DFT results

ordered Mo0.375W0.625 in Cmmm, No. 65 by DFT (r2SCAN) → volume 15.8 Å^3/atom
C in Fd-3m by DFT-PBEsol → volume 5.6 Å^3/atom [experimental value: volume = 5.67 Å³/atom (323 K, diffraction)]
In4Se2S in R-3m, No. 166, under 1.5 GPa pressure by r²SCAN+D3(BJ) → volume 24.1 Å^3/atom
TaW2B6 in R-3m, -1% uniaxial strain along [11-20] by mBEEF → volume 8.7 Å^3/atom
ordered Hf0.2Zr0.8S2 in C2/m, No. 12 by r²SCAN+rVV10 → volume 22.8 Å^3/atom
La2Pt2Zn in C2/m, No. 12 by PET-OMat-S (machine-learned potential) → volume 23.1 Å^3/atom
Ba2Sr2O3 in Cmm2 by DFT (r2SCAN) → volume 29.0 Å^3/atom
β-cristobalite SiO2 in I-42d, No. 122, -1% uniaxial strain parallel to [110] by DFT-PBEsol → volume 15.2 Å^3/atom [experimental value: unstrained SiO2 (P3221): volume = 12.55 Å³/atom (diffraction)]
Rb3K3Hg3Te2Se in Imm2, No. 44, under 2 GPa pressure by DFT-PBEsol → volume 31.5 Å^3/atom
BaSb2As2O11 in R-3m, No. 166 by MACE-MPA-0 (machine-learned potential) → volume 16.4 Å^3/atom
InN in F-43m by DFT-PBEsol → volume 15.5 Å^3/atom [experimental value: InN (P63mc): volume = 15.39 Å³/atom (diffraction)]
As5P3 in P3m1 by HSE06+D3(BJ) → volume 20.9 Å^3/atom
CdMgSeTe in I212121 by DFT (r2SCAN) → volume 30.9 Å^3/atom
AgIn2AsS2 in I-4m2, at 2 GPa by r²SCAN+rVV10 → volume 24.8 Å^3/atom
ordered PtSi0.75Ge0.25 in Pm, No. 6, -3% uniaxial strain parallel to [001] by PET-MAD-S 1.6 (machine-learned potential) → volume 15.4 Å^3/atom
phase III KNO3 by DFT-PBEsol → volume 15.2 Å^3/atom [experimental value: volume = 15.92 Å³/atom (diffraction)]